Computed values

CaWO4 [I41/a]; rev-vdW-DF2; volume: 13.0 Å³/atom; vs measured: volume 13.03 Å³/atom (diffraction)